DFT results

1. rhombohedral STeZn2 in R3m, #160, (11-20) facet, 4.0 Å thick film: HSE06@PBE ionization energy 6.40 eV
2. monoclinic Cr2Hf2N6NbTa in C2, #5: HSE06 (remark: doubtful) average volume per atom 10.6 Å3/atom
3. cubic CrMoV2 in Fm-3m, #225, (1 1 0) facet, 8.4 Å thick film: PBEsol workfunction 4.73 eV
4. CsRb2Ag3BiSb in R3m: PET-MAD-S 1.6 (machine-learned potential) formation energy per atom -0.39 eV/atom
5. Cr7NiMo8B8 in Cm: r2SCAN mean separation ⟨d⟩ between chromium and its 4 closest neighbors 2.214 Å, mean separation ⟨d⟩ between nickel and its 4 closest neighbors 2.201 Å
6. InGa3N2As2 in Cmm2: HSE06 N(E) within ~0.4 eV of EF 0.082 states/eV per atom
7. tetragonal Au2Mg3Pt in P4/mmm, #123, (1 1 0) facet, 9.0 Å thick film: r²SCAN+SOC (remark: doubtful: it includes the strain energy of another functional's geometry) surface energy 1.06 J m-2
8. orthorhombic FeNb2Ta3 in Cmmm, #65, (0 1 0) facet, 13.5 Å thick film: r2SCAN N(E) within ~0.2 eV of EF 1.112 states/eV per atom, spin polarization around the Fermi energy 5.48 %, largest atomic spin magnetic moment 2.100 μ_B
9. tetragonal AlMn3V2 in P4/mmm, #123: MACE-MPA-0 (machine-learned potential) lowest zone-center optical phonon frequency (negative if imaginary) 126.4 cm⁻¹
10. monoclinic NiYZn3 in P21/m, #11: HSE12s theoretical band gap 0.00 eV
11. monoclinic AlCoGaInIr2Ti3 in Pm, #6: MACE-MPA-0 (machine-learned potential) transverse wave speed cT in a polycrystalline solid 2.520 km/s, Debye temperature from elastic wave velocities 337.6 K
12. Mg3Ru in I4/mmm, (100) surface, 8.2 Å film: r2SCAN workfunction 3.56 eV
13. monoclinic Cl2O2Pb2Zn in C2/m, #12, free-standing 2D crystal, 2-layer slab: TASK ionization energy 5.78 eV
14. orthorhombic BaCu2S2, (0 0 1) facet, 5.1 Å thick film: r2SCAN surface energy 0.59 J m-2
15. cubic AgAlCaY in F-43m, #216, (1 1 0) facet, 10.2 Å thick film: r2SCAN ⟨dNN⟩ 3.001 Å, slab thickness between the outermost nuclei 8.417 Å, minimum interatomic distance 2.927 Å
16. monoclinic Cu2S3Si: HSEsol theoretical band gap 2.41 eV; vs expt.: band gap = 2.56 eV (powder)
17. tetragonal As3Ga2In2P in P-4m2, #115, Cd-on-Ga substitution (Cd_{Ga}), substituted fraction x = 1/8: r2SCAN theoretical max. energy gap near EF 0.452 eV, theoretical energy separation between the highest filled and lowest empty states 0.000 eV
18. ScAgSe2 in P212121, (010) surface, 9.8 Å film: LDA ionization energy 5.77 eV
19. cubic Br6Cs2Ge in Fm-3m, #225, (1 1 0) facet, 15.1 Å thick film: PBEsol surface energy 0.10 J m-2
20. trigonal LuPtSn in P31m, #157, neutral Lu vacancy defect (Vac_{Lu}), pure-element reservoirs, 27-atom supercell: HSE06 (remark: doubtful: it includes the strain energy of another functional's geometry) defect formation enthalpy ΔHf 3.80 eV
21. ScBr3 in R-3, sheet, 1 layer: HSE12 theoretical direct band gap 4.884 eV; vs expt.: bulk ScBr3 (R-3): optical gap = 3.5 eV (p to d band edge, approximate, optical absorption)
22. monoclinic Pb3SSe2 in C2/c, #15, neutral native Se interstitial (Se_{i}), 36 atoms per supercell: DD-r²SCANH theoretical max. energy gap near EF 0.723 eV, theoretical energy separation between the highest filled and lowest empty states 0.723 eV
23. tetragonal CdGeN2 in I-42d, #122, Ag-on-Cd substitution (Ag_{Cd}), 10% Ag doping: HSE12s (remark: doubtful) theoretical max. energy gap near EF 1.191 eV
24. rhombohedral C2MoSi in R3m, #160, neutral native Si interstitial (Si_{i}), pure-element reservoirs, 28-atom supercell: revTPSS (remark: doubtful: it includes the strain energy of another functional's geometry) defect formation enthalpy ΔHf 0.13 eV
25. orthorhombic Al2Ge2Sr3 in Immm, #71, (0 1 0) facet, 9.6 Å thick film: HSE06 workfunction 3.25 eV
26. cubic MgPdZnZr in F-43m, #216, (1 1 0) facet, 13.7 Å thick film: PBEsol theoretical band gap 0.00 eV
27. hexagonal NiRu2Sc3Sn3 in P-62m, #189, (10-10) facet, 12.8 Å thick film: PBEsol N(E) within ~0.2 eV of EF 0.821 states/eV per atom
28. SrSeO4 in I41/a, (001) surface, 12.1 Å film: r2SCAN electron affinity χ 3.12 eV
29. tetragonal Ag6Al2La in P4/mmm, #123, Ga-on-Al substitution (Ga_{Al}), substituted fraction x = 1/8: HSE06 N(E) within ~0.4 eV of EF 0.367 states/eV per atom
30. NaCl-type InP, Te-on-P substitution (Te_{P}), substituted fraction x = 1/27: r²SCAN+rVV10+SOC (remark: doubtful) N(E) within ~0.4 eV of EF 0.372 states/eV per atom
31. CrIrNi, thin (010)-oriented layer, roughly 8 angstroms thick, using the ordered phase's crystallographic axes, outermost chromium atoms replaced by manganese: MS1 (remark: doubtful) theoretical band gap 0.00 eV
32. rhombohedral HISeZr in R3m, #160, free-standing 2D crystal, 1-layer-thick film: HSE06+D3(BJ) theoretical direct band gap 2.640 eV